Experiment gives WS2 (P63/mmc) a bulk modulus of 61 GPa. With rev-vdW-DF2, we obtain for 3R-WS2 in R3m a bulk modulus of 59 GPa.
Calculations on La2Ni4CoSi3 in No. 115 (under +3.6% shear between [100] and [001]) with MACE-MPA-0 (machine-learned potential) yield an energy relative to the unstrained cell of 2.702 meV/atom and a shear stress of 1.490 GPa.
With PET-OMat-S (machine-learned potential), we obtain for MgCoCu2B in No. 123 a formation energy of 0.0 eV per atom.
Experimentally, PbTiO3 (I4/m) has a = 12.385, c = 3.82 Å (293 K, synchrotron powder diffraction). Experimentally, PbTiO3 (perovskite, P4mm) has a density of 8.014 g/cm³ (from unit-cell volume). With r2SCAN meta-GGA, we obtain for pre-perovskite PbTiO3 a lattice constant a of 12.47 Å, a lattice constant c of 3.790 Å, a density of 6.833 g/cm³ and a mean distance to the nearest neighbour of 1.918 Å.
Calculations on Li4Sc2Al2Se3S5 in P1 with DFT (PBEsol) yield a density of 2.636 g/cm³, a mean distance to the nearest neighbour of 2.360 Å, a lattice constant a of 6.786 Å, a lattice constant b of 6.793 Å, a lattice constant c of 8.138 Å and a mean distance from the Sc site to its 4 nearest neighbours of 2.476 Å.
Calculations on Ba3SrPb2O6 in No. 164 with HSE06 hybrid DFT yield a computed smallest direct gap of 3.712 eV.
Calculations on Mg4Zn3O7 in No. 160 with rigid-ion Morse (force field) yield a bulk modulus of 177 GPa.
Calculations on Li3AgY4Se8 in No. 164 with PET-OMAD-S (machine-learned potential) yield a lowest optical phonon at the zone centre (negative if imaginary) of 42.35 cm⁻¹.
With rVV10, we obtain for C4H5NO4S in P-1 (+3% biaxial strain in the (001) plane) a computed band gap of 3.5 eV.
With HSE12s, we obtain for Ti6AlGa2N3 in No. 12 (C2/m ordering, 33% unlike pairs) (remark: doubtful: it includes the strain energy of another functional's geometry) an energy relative to the C2/m order with 67% unlike pairs of -0.707 meV/atom.
Calculations on TiSTe in No. 156 (under biaxial strain of +2.4% in the (0001) plane) with rev-vdW-DF2 yield a volume of 24 Å³ per atom.
With HSE12s, we obtain for Y5HfN6 in No. 12 (external pressure of 5 GPa) a computed band gap of 0.0 eV.